1. Mg$_3$BN$_3$ (P4/mmm), -1.2% uniaxial strain parallel to [110]: MS1 volume 10.6 Å³/atom [lab value: unstrained Mg3BN3 (P63/mmc): volume = 12.46 Å³/atom (diffraction)]
2. Nb$_2$W$_5$ (R-3m), under biaxial strain of +1% in the (0001) plane: rev-vdW-DF2 volume 16.6 Å³/atom
3. rhombohedral LaFeO3 (R-3c), +1.2% biaxial strain in the (0001) plane: BEEF-vdW volume 12.3 Å³/atom [lab value: unstrained LaFeO3 (Pnma): volume = 12.11 Å³/atom (diffraction)]
4. Hf3BN2 (Immm): HSE03 volume 12.4 Å³/atom
5. Y$_2$AgAl$_7$ (P-4m2): DFT (PBEsol) volume 19.3 Å³/atom
6. Ru3Sb (P63/mmc): MS-B86bl volume 15.0 Å³/atom
7. ordered Ge$_{0.25}$Si$_{0.75}$ (C2/m): r2SCAN+rVV10 volume 20.6 Å³/atom
8. ScPtAg (I4mm): DFT (PBEsol) volume 17.2 Å³/atom
9. ScTaO4 (C2/c): hybrid DFT (HSE06) volume 11.0 Å³/atom
10. TaRuCo (P6$_3$/mmc), -3% uniaxial strain parallel to [0001]: MACE-MPA-0 (machine-learned potential) volume 13.9 Å³/atom
11. Fr$_2$MnI$_2$Cl$_4$ (I4/mmm): r2SCAN+rVV10 volume 32.9 Å³/atom
12. TiRhCuSi2 (I-4m2): DFT (r2SCAN) volume 14.0 Å³/atom
13. HfV2C2 (Immm): PET-MAD-S 1.6 (machine-learned potential) volume 12.1 Å³/atom
14. Ta$_3$RuV$_2$N$_6$ (P-6): hybrid DFT (HSE06) volume 10.4 Å³/atom
15. Sr$_2$CaMgO$_4$ (I-4m2): PBEsol+D3(BJ) volume 14.1 Å³/atom
16. Rh2CuAl (P4mm): MS-B86bl volume 13.1 Å³/atom